First-principles data

Crystal, Space group, Case, Method, Remark, Result, observed
magnesium metasilicate, "C2/m, no. 12", +3% isotropic strain within the (001) plane, GGA-PBE, -, electron band mass 0.43 mₑ, -
NaMnP, "P4/nmm, no. 129", -, r²SCAN, -, DOS within ~0.2 eV of EF 0.550 states/eV per atom; spin polarization near the Fermi level -23.19 %; maximum site-projected spin moment 2.406 μB, "ordered moment = 3.63 μB (for Mn, at 15 K, by neutron diffraction)"
Heusler MnNi2Ge, "Fm-3m, no. 225", -3% uniaxial deformation along [001], PET-OMat-S (machine-learned potential), -, V/N 12 A^3/atom, -
ordered In0.5Sc0.5N, "I-42d, no. 122", -, GGA-PBEsol, -, directional harmonic mean hole mass ⟨1/mh*⟩⁻¹ 1.624 mₑ; total energy with respect to the P3m1 structure 26.17 meV/atom, -
rutile HfO2, P42/mnm, -, GGA-PBE, -, computed Eg (direct) 3.952 eV, HfO2 (phase not stated): smallest direct gap = 5.9 eV
ordered Hf0.25Zr0.5Ti0.25Si, "Pm, no. 6", "+2.4% equibiaxial strain in (100), other strain components zero", GGA-PBE, -, DOS within ~0.2 eV of EF 0.275 states/eV per atom, -
SrSnS3, "R3m, no. 160", at 3 gigapascals, GGA-PBE, -, lattice parameter along the a axis 4.008 Å; lattice constant c 25.17 Å; crystallographic density Dx 4.303 g/cc; average distance from each atom to its closest neighbor 2.733 Å; minimum first-shell coordination distance d_min of Sn 2.621 Å; distance from Sn to its farthest first-shell neighbor 2.829 Å, -
Si2CGe, "Cm, no. 8", -, GGA-PBEsol, -, formation enthalpy 0.3 eV/atom, -
ordered Sc0.6In0.2Ga0.2N, "I4mm, no. 107", -1% uniaxial deformation along [001], GGA-PBE, -, V/N 12 A^3/atom, -
CaB6, Pm-3m, -, AM05, -, V/N 10 A^3/atom, volume = 10.21 Å³/atom (diffraction)
CoPSe3, "R-3, no. 148", -, rev-vdW-DF2, -, formation enthalpy -0.2 eV/atom, -
willemite-II silicon nitride, -, -3% isotropic strain within the (110) plane, GLLB-SC, doubtful, directional harmonic mean hole mass ⟨1/mh*⟩⁻¹ 1.234 mₑ, -
copper peroxide, "Fd-3m, no. 227", -, GGA-PBE, -, lattice parameter along the a axis 8.293 Å; crystallographic density Dx 4.451 g/cc; average distance from each atom to its closest neighbor 1.951 Å, -
CuAu-type Ga0.5In0.5P, -, -, GGA-PBE, -, crystallographic density Dx 4.346 g/cc; average distance from each atom to its closest neighbor 2.450 Å; lattice parameter along the a axis 4.041 Å; lattice constant c 5.767 Å; mean distance d_avg of the 4 nearest atoms from the In site 2.554 Å, -
YScTa2O8, "P2, no. 3", -, MACE-MPA-0 (machine-learned potential), -, lowest zone-centre optic mode frequency (negative when imaginary) 92.97 cm⁻¹, -
cadmium chloride, "R-3m, no. 166", +2% isotropic strain within the (0001) plane, PBE+D3, -, V/N 26 A^3/atom, unstrained CdCl2 (R-3m): volume = 24.94 Å³/atom (diffraction)